Q: What does PET-OMAD-S (machine-learned potential) give for SnBiSbTe<sub>4</sub> (R3m, #160) (remark: doubtful: it includes the strain energy of another functional's geometry)?
A: The ΔE<sub>f</sub> is -0.2 eV per atom.

Task: estimate the r2SCAN meta-GGA result for LaB<sub>2</sub>O<sub>4</sub>Cl (P-1, #2).
Answer: ΔE<sub>f</sub> -3.0 eV per atom

Q: What does rSCAN give for zircon-type ScPO<sub>4</sub> (I4<sub>1</sub>/amd, #141) (remark: doubtful: it includes the strain energy of another functional's geometry)?
A: The ΔE<sub>f</sub> is -3.1 eV per atom.

Q: What does DFT (PBE) give for Ga<sub>5</sub>P<sub>2</sub>As<sub>3</sub> (Imm2, #44) (remark: doubtful: it includes the strain energy of another functional's geometry)?
A: The ΔE<sub>f</sub> is -0.4 eV per atom.

Q: What does MACE-MPA-0 (machine-learned potential) give for CdI2-type PtSe<sub>2</sub> (remark: doubtful: it includes the strain energy of another functional's geometry)?
A: The ΔE<sub>f</sub> is -0.3 eV per atom.

Task: estimate the DFT-LDA result for Ru<sub>2</sub>P (Fm-3m, #225) (remark: doubtful: it includes the strain energy of another functional's geometry).
Answer: ΔE<sub>f</sub> -0.3 eV per atom

Measurements on MoSi2 (I4/mmm) find a formation enthalpy of -0.455 eV/atom (298 K, Knudsen effusion).
Task: estimate the r2SCAN+rVV10 result for C40 MoSi<sub>2</sub> (remark: doubtful: it includes the strain energy of another functional's geometry).
Answer: ΔE<sub>f</sub> -0.5 eV per atom

Task: estimate the DFT (PBEsol) result for PtPd<sub>3</sub>Ge<sub>4</sub> (Cmc2<sub>1</sub>, #36).
Answer: ΔE<sub>f</sub> -0.5 eV per atom

Q: What does rSCAN give for CsRbNi<sub>2</sub>Cl<sub>6</sub> (P-6m2, #187) (remark: doubtful: it includes the strain energy of another functional's geometry)?
A: The ΔE<sub>f</sub> is -1.5 eV per atom.

Q: What does PET-MAD-S 1.6 (machine-learned potential) give for SnSiGe<sub>2</sub> (Pm, #6)?
A: The ΔE<sub>f</sub> is 0.1 eV per atom.

Q: What does DFT (PBEsol) give for Fe<sub>3</sub>Co<sub>2</sub> (Fmmm, #69)?
A: The ΔE<sub>f</sub> is 0.0 eV per atom.

In experiments on BaS (Fm-3m), the formation enthalpy is -440 kJ/mol (NaCl type (B1), 298 K).
Q: What does DFT (PBEsol) give for rock-salt BaS?
A: The ΔE<sub>f</sub> is -2.1 eV per atom.

Q: What does WC give for PtPdSi2 (Pmn21) (remark: doubtful: it includes the strain energy of another functional's geometry)?
A: The ΔE<sub>f</sub> is -0.7 eV per atom.

Q: What does SevenNet-0 (machine-learned potential) give for LuAsS<sub>4</sub> (I4<sub>1</sub>/amd, #141)?
A: The ΔE<sub>f</sub> is -0.7 eV per atom.

Q: What does rev-vdW-DF2 give for WMo3S8 (Pmm2)?
A: The ΔE<sub>f</sub> is -1.0 eV per atom.

Task: estimate the MACE-MPA-0 (machine-learned potential) result for Ga<sub>3</sub>AlAs<sub>3</sub>Sb (Cm, #8).
Answer: ΔE<sub>f</sub> -0.3 eV per atom